First-principles data

W₃MoO₁₂ (P4/mmm), -1% biaxial strain in the (110) plane | DFT (LDA) | lattice constant a 7.564 Å | lattice constant c 3.748 Å | density 6.502 g/cm³ | mean distance to the nearest neighbour 1.881 Å | shortest distance from O to its first shell of neighbours 1.874 Å | longest distance from O to its first shell of neighbours 1.897 Å
tin ditelluride (P-3m1), on the lattice of PtTe2 | DFT (LDA) | density of states within about 0.2 eV of the Fermi level 0.407 states/eV per atom | mean Fermi velocity 11.72 10⁵ m/s
HfFeAl (Amm2) | DFT (PBE) | calculated gap between filled and empty bands at the mesh's k-points, which can be wider than the band gap (0 if under 0.1 eV) 0.00 eV
Pb₂CGe (P-4m2) | DFT (PBEsol) | energy of formation 0.97 eV per atom
2H-stannic sulfide, -2.4% biaxial strain in the (0001) plane | PET-OMat-S+D3(BJ) (machine-learned potential) | energy relative to the unstrained cell 13.76 meV/atom | mean in-plane stress, positive in tension -3.947 GPa
TiVC2 (P4/mmm) | DFT (r2SCAN) | density of states within about 0.2 eV of the Fermi level 0.401 states/eV per atom | mean Fermi velocity 4.656 10⁵ m/s
SnGeSi₃ (Cm) | DFT (PBEsol) (remark: doubtful: the gap is so narrow that the bands may be inverted) | hole mass (harmonic mean over directions) 0.139 m_e
nickel orthotitanate (Fd-3m) | DFT (PBE) (remark: doubtful: it includes the strain energy of another functional's geometry) | energy of formation -1.63 eV per atom
CuAlPBr, isolated sheet, -1% biaxial strain in its plane | DFT (r2SCAN) (remark: doubtful) | density of states within about 0.2 eV of the Fermi level 0.457 states/eV per atom
Hf₂SnSe₆ (P-3m1) | DFT (LDA) | calculated smallest direct gap 0.835 eV
orthorhombic nickel monogermanide (Pnma), +1.6% uniaxial strain along [100] | DFT (PBEsol) | volume 13.2 Å³ per atom [measured: unstrained NiGe (Pnma): volume = 13.40 Å³/atom (diffraction)]
TiSn₂Se₆ (C2/m), -1.5% uniaxial strain along [010] | r2SCAN+rVV10 | calculated band gap 0.00 eV
La₂TiFeO₆ (P4/mmm) | PBE+U | density of states within about 0.2 eV of the Fermi level 0.217 states/eV per atom | spin polarisation near the Fermi level -71.36 %
WNb₂ (P-3m1) | DFT (LDA) (remark: without LO-TO splitting) | top optical phonon 226 cm⁻¹
Ca₃Ga₂O₅Cl₂ (I4/mmm), +1% uniaxial strain along [110] | SevenNet-0+D3(BJ) (machine-learned potential) | energy relative to the unstrained cell 0.809 meV/atom | uniaxial stress, positive in tension 1.856 GPa
Mn₃Ir (P6₃/mmc), -2.25% uniaxial strain along [1-100] | DFT (PBE) | volume 11.6 Å³ per atom
InGa₂Al₂Sb₅ (Imm2) | SevenNet-l3i5 (machine-learned potential) | volume 31.2 Å³ per atom
CuCoAl₂ (P4/mmm) | DFT (LDA) | bulk modulus 170 GPa
ZrSSe, isolated sheet, +1% biaxial strain in its plane | PET-OMat-S (machine-learned potential) (remark: without LO-TO splitting) | top optical phonon 305 cm⁻¹
TiW6 (Fmmm) | GFN1-xTB (tight binding) | volume 16.7 Å³ per atom
MnFeNi₆ (P4/mmm), +0.8% biaxial strain in the (001) plane | MEAM (force field) | energy relative to the unstrained cell 1.095 meV/atom | mean in-plane stress, positive in tension 1.920 GPa
GeBiTe₂ (R-3m) | PW91 | calculated band gap 0.00 eV
B11 TiAg, +1.5% uniaxial strain along [100], other dimensions held | PET-MAD-S 1.6 (machine-learned potential) (remark: without LO-TO splitting) | top optical phonon 302 cm⁻¹
diantimony trisulfide, isolated sheet | DFT (PBE) | mean electron mass 0.24 electron masses
Zn₄S₃Te (Cm) | DFT (PBEsol) | volume 21.2 Å³ per atom
GaB7N4P4 (Pmm2), at 3 GPa | PBE+D3(BJ) | lattice constant a 5.868 Å | lattice constant b 6.134 Å | lattice constant c 5.102 Å | density 2.942 g/cm³ | mean distance to the nearest neighbour 1.591 Å | shortest distance from B to its first shell of neighbours 1.437 Å
CdMn₃Te₄ (R3m), +2.4% biaxial strain in the (0001) plane | SevenNet-0 (machine-learned potential) | volume 34.0 Å³ per atom
Ga₅Al₃Se₆S₂ (P3m1), +2% biaxial strain in the (0001) plane | PBE+D3(BJ) | calculated smallest direct gap 0.623 eV
Sn2SSe (R-3m), R-3m order with 38% unlike pairs | DFT (PBE) | energy relative to the R-3m order with 12% unlike pairs 0.188 meV/atom
fcc nickel, spins alternating (001) planes | DFT (PBE) (remark: doubtful) | density of states within about 0.4 eV of the Fermi level 2.146 states/eV per atom
anatase-type tin(IV) oxide, -4.5% biaxial strain in the (100) plane | rigid-ion Morse (force field) | energy relative to the unstrained cell 68.57 meV/atom | mean in-plane stress, positive in tension -20.38 GPa
Fe₄BiP (P4mm) | SCAN (remark: doubtful: it includes the strain energy of another functional's geometry) | energy of formation 0.17 eV per atom